Computed values

BaRh3AlP2 [P4/nmm] | PBEsol, harmonic | minimum PBEsol ω_opt at Γ (< 0 if imaginary): 42 cm⁻¹ | highest Γ-point phonon frequency without LO-TO splitting (PBEsol): 391 cm⁻¹ | PBEsol frequency of the softest cell-doubling mode (negative values denote imaginary modes): 22 cm⁻¹ | PBEsol frequency of the most unstable phonon mode (negative, or 0 if no mode is unstable): 0 cm⁻¹ | ω_max (PBEsol phonons): 399 cm⁻¹ | centroid of the PBEsol phonon density of states: 208 cm⁻¹
HP1-silicon(IV) sulfide [P2₁/c, monoclinic] | PBEsol, harmonic | minimum PBEsol ω_opt at Γ (< 0 if imaginary): 69 cm⁻¹ | highest Γ-point phonon frequency without LO-TO splitting (PBEsol): 594 cm⁻¹ | PBEsol frequency of the softest cell-doubling mode (negative values denote imaginary modes): 15 cm⁻¹ | PBEsol frequency of the most unstable phonon mode (negative, or 0 if no mode is unstable): 0 cm⁻¹ | ω_max (PBEsol phonons): 611 cm⁻¹ | centroid of the PBEsol phonon density of states: 296 cm⁻¹ [expt.: SiS2 (bulk chain structure of edge-sharing tetrahedra, Ibam): highest zone-centre phonon 630 cm⁻¹ (Raman)]
Na3VO4 [R3c] | PBEsol, harmonic | minimum PBEsol ω_opt at Γ (< 0 if imaginary): 47 cm⁻¹ | highest Γ-point phonon frequency without LO-TO splitting (PBEsol): 831 cm⁻¹ | PBEsol frequency of the softest cell-doubling mode (negative values denote imaginary modes): 20 cm⁻¹ | PBEsol frequency of the most unstable phonon mode (negative, or 0 if no mode is unstable): 0 cm⁻¹ | ω_max (PBEsol phonons): 879 cm⁻¹ | centroid of the PBEsol phonon density of states: 324 cm⁻¹
intermetallic CsPd₃Bi₂ [P3̄m1, trigonal] | PBEsol, harmonic | minimum PBEsol ω_opt at Γ (< 0 if imaginary): 47 cm⁻¹ | highest Γ-point phonon frequency without LO-TO splitting (PBEsol): 182 cm⁻¹ | PBEsol frequency of the softest cell-doubling mode (negative values denote imaginary modes): -18 cm⁻¹ | PBEsol frequency of the most unstable phonon mode (negative, or 0 if no mode is unstable): -18 cm⁻¹ | ω_max (PBEsol phonons): 182 cm⁻¹